Calculated properties

compound	symmetry	system	functional	remark	volume [Å³/atom]	experiment
beta-PbO₂	P4₂/mnm, No. 136	uniaxial [100] strain of -1.5%	r2SCAN meta-GGA	-	14.1	unstrained PbO2 (P42/mnm): volume = 13.88 Å³/atom (diffraction)
cubic ScPdCoIn	F4̄3m, No. 216	-	PET-OMat-S (machine-learned potential)	-	16.7	-
triclinic TaTiMo₁₀	P1̄, No. 2	-	EAM (force field)	-	15.9	-
rhombohedral BaAlGaB₂O₇	R3, No. 146	uniaxial [112̄0] strain of +2.4%	PET-OMat-S (machine-learned potential)	-	15.8	-
monoclinic WMoSiGe₃	Cm, No. 8	uniaxial [100] strain of -1%	HSEsol	-	14.1	-
RbAlPH	P63mc	-	optPBE-vdW	-	22.1	-
tetragonal Ga₃NP₂	I4̄m2, No. 119	uniaxial [001] strain of -1%	r2SCAN meta-GGA	-	16.9	-
orthorhombic Pb₂ZnO₃	Immm, No. 71	-	BEEF-vdW	-	16.4	-
LuCu4Au	F-43m	-	mBEEF	-	14.1	-
tetragonal Sr₂ScSbO₆	I4/m, No. 87	biaxially strained by +1.6% in the (110) plane	r2SCAN meta-GGA	-	13.3	-
trigonal HfTaN₂	P3̄m1, No. 164	-	r2SCAN meta-GGA	-	11.3	-
cubic Cr₃Si	Fm3̄m, No. 225	-	r²SCAN-L	doubtful	11.7	Cr3Si (Pm-3n): volume = 11.81 Å³/atom (diffraction)
PtPbSeTe	Pmn21	-	SCAN+rVV10	-	24.9	-
orthorhombic BeZnTe₂	Pmn2₁, No. 31	-	SG4	-	24.7	-
rhombohedral LiCrSe₂	R3m, No. 160	-	HSE12s	-	20.1	-
CaMg2Bi2	P-3m1	-1.5% biaxial strain in the (0001) plane	DFT (PBEsol)	-	28.9	unstrained CaMg2Bi2 (P-3m1): volume = 29.76 Å³/atom (diffraction)
chalcopyrite CdSnAs2	I-42d	+3% uniaxial strain along [110]	SG4	-	28.2	-
La2AgIn3	P3m1	at 3 GPa	HISS	-	26.5	-
ceria (CeO2)	Fm-3m	-2.4% biaxial strain in the (001) plane	PET-OMat-S (machine-learned potential)	-	13.1	unstrained CeO2 (Fm-3m): volume = 13.20 Å³/atom (diffraction)
rhombohedral LiCa₂AgBr₆	R3, No. 146	-	DFT (PBEsol)	-	27.7	-
tetragonal Sc₂InAlN₄	P4mm, No. 99	-	DFT (PBEsol)	-	10.9	-
CsCl-type RbH	-	-	DFT (PBEsol)	-	21.8	RbH (Fm-3m): volume = 27.50 Å³/atom (diffraction)
SrPt2ZnIn	I-4m2	-	r2SCAN meta-GGA	-	21.4	-
tetragonal RhAl₅	P4/mmm, No. 123	-	DFT-LDA	-	15.1	-